At the MACE-MPA-0 (machine-learned potential) level, Ni₂PdSc₆Zn₃ (Cmmm) shows a G_VRH of 41.79 GPa, a Young's modulus (Voigt–Reuss–Hill average) of 106.5 GPa, a frequency of the highest optical mode at Γ in the computed cell of 200.3 1/cm, an alloy formation enthalpy from the P4/mmm parent compounds Sc₂PdZn and Sc₂NiZn of 5.381 meV per atom, a polycrystalline Poisson's ratio ν (Hill average) of 0.275 and a polycrystalline longitudinal elastic wave velocity vl of 4.987 km s⁻¹.

According to GGA-PBEsol, CoTi₄V (P4/mmm) has an average volume per atom of 14 Å³ per atom.

According to r²SCAN, BaCu2SnS3Se (P1) has an average volume per atom of 25 Å³ per atom.

According to GGA-PBEsol, B₄Zr₃ (Immm) (on the lattice of Ti3B4) has an electron-phonon mass enhancement parameter λ of 0.347 and an electron MFP at 300 K of 9.404 nm.

According to r²SCAN+rVV10, Ga2SeTe2 (R-3m) (on the lattice of Sb2SeTe2) has a minimum optical phonon frequency ω_min at the Γ point (imaginary modes negative) of -147.3 1/cm.

At the rigid-ion Morse (force field) level, perovskite gadolinium scandate (+3% uniaxial strain along [100]) shows an E_strain of 8.316 meV per atom and a uniaxial stress (+ tensile, − compressive) of 6.958 GPa.

At the r²SCAN level, WTiC2 (Amm2) shows a theoretical density of 10.06 g cm⁻³, a mean nearest-neighbor separation of 2.163 Å, a unit-cell parameter a of 2.950 Å, a b-axis length of 5.565 Å, a cell length c of 10.29 Å and an avg. NN distance at the Ti site (6 neighbors) of 2.219 Å.

According to PET-MAD-S 1.6 (machine-learned potential), PtAuAgZn (P4mm) has a formation energy of -0.3 eV per atom.

According to r²SCAN, MgCdInBi (Pmmm) (-0.8% uniaxial strain along [001]) has a N(E) within ~0.2 eV of EF of 0.364 states/eV per atom and an average electron speed at the Fermi level of 10.33 10⁵ m/s.

According to HISS, GeSi3C4 (P-4m2) (+1.5% uniaxial strain along [001]) has a calculated energy gap of 2.6 eV.

According to r²SCAN, Ca₂Ni₂Zn (Immm) (-0.8% biaxial strain in the (100) plane) has a minimum optical phonon frequency ω_min at the Γ point (imaginary modes negative) of 112.7 1/cm.

According to WC, Lu₄S₄SeTe (C2/m) (remark: doubtful) has a hole conductivity effective mass (directional harmonic mean) of 0.618 m₀.

At the HSE12s level, AuCCrHf₂ (P4/mmm) (at 4 GPa) (remark: without LO-TO splitting) shows a highest phonon wavenumber at q = 0 (without LO–TO splitting) of 795 1/cm.

At the HSE12s level, AlB2-type yttrium diboride shows an average volume per atom of 12 Å³ per atom. Experiment gives it a volume of 11.98 Å³/atom (diffraction).

At the HSE level, CsS₂Sc (P6₃/mmc) (-4.5% uniaxial strain along [1-100]) shows an average volume per atom of 25 Å³ per atom.

At the r²SCAN-L level, AgSnZr₂ (I4/mmm) shows a formation energy of -0.3 eV per atom.